## Si2GeO6 [C2]
HSE06@PBE results
computed direct band gap: 6.666 eV

## Cd₅Se₄Te [I4̄m2], cell parameters taken from Hg₅Se₄Te
PBEsol results
computed direct band gap: 0.293 eV
experiment: CdSe0.8Te0.2 (alloy, P63mc): band gap 1.56 eV (film, optical absorption)

## ZnMgO₂ [Pmmn], biaxially strained by -2% in the (010) plane
HSE06@PBE results
computed direct band gap: 4.915 eV
experiment: ZnMgO2 (alloy, P63mc): band gap 4.5 eV (film)

## PtZrS₄ [P2/m]
HSE06 results
computed direct band gap: 1.692 eV

## NbLaO₄ [P4̄m2]
HSE03 results
computed direct band gap: 3.218 eV
experiment: NbLaO4 (monoclinic fergusonite, C2/c): band gap 4.35 eV (powder, UV-vis diffuse reflectance)

## Rb₅Cl₃Br₂ [Immm], biaxially strained by +0.5% in the (001) plane
PBEsol results
computed direct band gap: 4.418 eV

## HgNa₂O₂ [I4/mmm], under +2.4% shear between [100] and [001]
GW (G0W0 from PBEsol) results
computed direct band gap: 3.626 eV

## ZnSrO₂ [Pnma]
PBE0@PBE results
computed direct band gap: 4.643 eV
experiment: ZnSrO2 (Pnma): band gap 3.95 eV (nanostructure, optical absorption edge)